[r²SCAN+rVV10] (100)-oriented rocksalt strontium oxide surface: specific surface energy = 0.76 J/m2
[r²SCAN+rVV10] CdHg2Se2S in Imm2: B0 = 56 GPa
[r2SCAN] (01-12)-oriented Al6Ge5 surface in R-3c: specific surface energy = 0.71 J/m2
[HSE06] Li4P2O7 in P-1: calculated lowest direct bandgap = 7.69 eV, calculated density = 2.34 g cm⁻³, decomposition energy ΔEd (compound minus competing phases) = -10 meV per atom
[r²SCAN+rVV10] BiOS in Cmce: magnetization M = 0.00 μ_B/atom
[G0W0 from r²SCAN (with r²SCAN's spin-orbit coupling added)] HgAg2SiS4 in Pna2_1: calculated smallest direct gap from G0W0 with spin-orbit coupling = 2.06 eV, calculated energy of the minimum direct gap above Eg in G₀W₀ with SO coupling = 0.00 eV
[HSE06] CdAg2SiTeSe3 in Pc: calculated energy band gap = 1.67 eV
[strained cells' stresses (r²SCAN+rVV10)] rhombohedral arsenic telluride: AMSET input longitudinal modulus = 64 GPa
[r2SCAN] Co9Ge4B2 in I-42m: avg. imaginary dielectric constant from band-to-band transitions (800–2500 nm) = 33.7, average C_abs/V of a small sphere in water (λ = 700–1350 nm) = 4.776 μm² per μm³, average C_abs/V of a small sphere in water (λ = 400–700 nm) = 15.9 μm² per μm³
[r2SCAN] Co13Ga3 in Amm2: intermediate principal plasma energy normalized to the largest = 1, α_sol (flat surface) = 33 %, daylight transmittance at a film thickness of 200 nm = 0.00 %, plasmonic figure of merit −ε′/ε″ at 555 nm = 0.44, optical reflectivity at a wavelength of 555 nm = 62 %, ΔR between polarizations at 555 nm = 1 points
[r2SCAN] Nb2Te in C2/m: B0 = 109 GPa
[derived from HSE06, and from the Bethe-Salpeter equation (on r²SCAN's bands, from G0W0's gap), with any spin-orbit correction] Pr2OS2 in P2_1/c: lowest bright exciton energy (incl. any SOC shift) = 3.56 eV
[r2SCAN] Al2CaSb2O7 in R-3: EST (electron) = 0.32 eV, depth of the electron polaron state below the conduction band minimum = 1.47 eV
[r²SCAN+rVV10] monoclinic Ga2S3 in Cc: mean atomic volume = 21.4 Å^3/atom; vs lab value: volume = 21.34 Å³/atom (294 K, diffraction)
[r²SCAN+rVV10] Ag3Rb3P2 in R-3m: κph,a (300 K, r2SCAN BTE) = 0.92 W/m·K, component of the lattice thermal conductivity tensor along b at 300 K (DFT-r2SCAN, BTE) = 0.92 W/m·K, c-axis lattice thermal conductivity at 300 K from the Boltzmann transport equation with r2SCAN = 0.84 W/m·K, phonon mean free path at which the normalized cumulative κL reaches 0.5 (BTE with r2SCAN, T = 300 K) = 10.4 nm, lattice contribution to the thermal conductivity at 300 K (directional average, single isotope per element, r2SCAN + BTE) = 0.90 W/m·K, 4-phonon to total scattering rate ratio for heat-carrying modes (phonon BTE, r2SCAN, 300 K) = 21.8 %
[r²SCAN, from the optical spectrum] Sn2Au2Ba in P4/nmm: intraband plasma energy ħω_p = 4.97 eV